Computed values

In the lab, VRh (P4/mmm) at ambient pressure shows a volume of 13.58 Å³/atom (diffraction). With PBEsol, we obtain for L10 VRh (at 12 GPa) a mean atomic volume of 12.6 Å^3/atom.

With PBEsol, we obtain for Hf3Ru2Ni in I4/mmm (I4/mmm order with 56% unlike pairs) a density of electronic states g(E) within roughly 0.4 eV on either side of the Fermi level of 0.598 states/eV per atom and an E − E(P4/mmm ordering) of 7.430 meV per atom.

With r2SCAN, we obtain for TaVAu4Ni2 in C222 a mean atomic volume of 15.3 Å^3/atom.

With mBEEF, we obtain for Ta3WAl12 in #71 (+2% (001) biaxial strain) a density of electronic states g(E) within roughly 0.4 eV on either side of the Fermi level of 0.287 states/eV per atom.

Calculations on NbSn3S7Se in #160 with r2SCAN yield a formation enthalpy of -0.60 eV atom⁻¹.

Calculations on TiTaCo3Cu in R3m with EAM (force field) yield a Hill shear modulus of 68.17 GPa, a Young's modulus (Voigt–Reuss–Hill average) of 180.7 GPa, a C11 of 271.7 GPa, a C12 of 127.7 GPa, a C13 of 119.1 GPa and a C33 of 275.8 GPa.

With r2SCAN+D3(BJ), we obtain for C16H16N2Te4 in #2 a directionally averaged hole effective mass (harmonic mean) of 2.628 mₑ.

With PBEsol, we obtain for Ca2NiSi3 in #189 a formation enthalpy of -0.54 eV atom⁻¹.